When a (010)-oriented copper indium sulfide surface (Pna21, orthorhombic) (d_slab = 7.7 Å) is calculated with DFT-HSE06, the computed band gap is 1.9 eV. In experiments on bulk CuInS2 (I-42d), the band gap is 1.5 eV (optical absorption and thermoreflectance).